[HSE06+D3] Cd1 Ga2 S3 Se1 (P2, monoclinic): volume = 23 Å³/atom
[r2SCAN] Co2 Ge4 Sm3 (C2/m, monoclinic): volume = 20 Å³/atom
[r²SCAN+rVV10] spinel cadmium indium oxide (Fd-3m, cubic): volume = 14 Å³/atom; vs experimental value: volume 13.75 Å³/atom (diffraction)
[r2SCAN] Ca(OCN)2 (Fdd2): volume = 13 Å³/atom
[rev-vdW-DF2] Ge3 Pb1 Se4 (Pm, monoclinic): volume = 25 Å³/atom
[r2SCAN] BeZrTe (I4/mmm): volume = 25 Å³/atom
[r²SCAN+rVV10] HfSnS4 (P-3m1): volume = 23 Å³/atom
[r2SCAN] Bi1 Cl2 Lu1 O2 (P4mm, tetragonal): volume = 17 Å³/atom